compound & space group & theory & longitudinal sound velocity [km s⁻¹] & shear sound velocity [km s⁻¹] & Debye temperature θ$_{D}$ [K] & experiment \\
\hline
orthorhombic perovskite GaNdO$_{3}$ & - & PBE & 6.03 & 3.24 & 468 & Debye temperature 514.2 K (77 K, from elastic constants, ultrasonic elastic constants) \\
half-Heusler SnNiTi & F$\bar{4}$3m & r²SCAN & 5.74 & 3.25 & 416 & Debye temperature 417 K (calorimetric, low-temperature specific heat) \\
cubic SrF$_{2}$ & - & RPBE & 4.84 & 2.67 & 339 & longitudinal speed of sound 5.228 km/s (260 K, Hill average of single-crystal elastic constants), transverse speed of sound 2.844 km/s (fluorite, 300 K, Hill average of single-crystal constants, ultrasonic pulse), Debye temperature 374.7 K (fluorite, 298 K, from elastic constants, Hill average of single-crystal constants, ultrasonic pulse) \\
Al$_{3}$Ni$_{2}$Ce & P6/mmm & r²SCAN & 6.13 & 3.65 & 476 & - \\
AlB2-type MnB$_{2}$ & P6/mmm & vdW-DF-cx & 9.19 & 5.54 & 920 & Debye temperature 630 K (calorimetric, low-temperature heat capacity) \\
Mn2SiO4 & Pnma & vdW-DF3-opt2 & 6.59 & 3.24 & 477 & longitudinal speed of sound 6.99 km/s (300 K, isotropic average, from elastic constants), transverse speed of sound 3.634 km/s (300 K, isotropic average, from elastic constants), Debye temperature 535.2 K (olivine, single crystal, 298 K, from elastic constants, Hill average of single-crystal constants, resonance) \\
W & Im$\bar{3}$m & LAK & 5.29 & 2.94 & 383 & longitudinal speed of sound 5.22 km/s (ultrasonic), transverse speed of sound 2887 m/s (293 K, annealed), Debye temperature 400 K (bcc) \\
AlNb$_{2}$C MAX phase & P6$_{3}$/mmc & vdW-DF-cx & 7.28 & 4.30 & 581 & longitudinal speed of sound 7.12 km/s (by ultrasonic pulse echo, on a polycrystal), transverse speed of sound 4.31 km/s (by ultrasonic pulse echo, on a polycrystal), Debye temperature 540 K (polycrystal, calorimetric, low-temperature heat capacity) \\
MnGdO$_{3}$ & Pnma & r2SCAN+D4 & 5.91 & 3.11 & 455 & Debye temperature 474 K (orthorhombic, 300 K) \\
rock-salt KBr & - & BLYP & 2.94 & 1.69 & 162 & longitudinal speed of sound 3.075 km/s (isotropic speed), transverse speed of sound 1.695 km/s (isotropic speed), Debye temperature 174 K (cubic) \\
Ti$_{3}$SiC$_{2}$ & P6$_{3}$/mmc & BLYP & 8.72 & 5.32 & 753 & longitudinal speed of sound 9.142 km/s (polycrystal, ultrasonic pulse-echo), transverse speed of sound 5570 m/s (312 MAX phase), Debye temperature 663 K (312 MAX phase, calorimetric) \\
antifluorite Mg$_{2}$Ge & Fm$\bar{3}$m & r2SCAN+D4 & 6.29 & 4.01 & 473 & Debye temperature 492 K (from elastic constants measured by sound velocities at 80-300 K) \\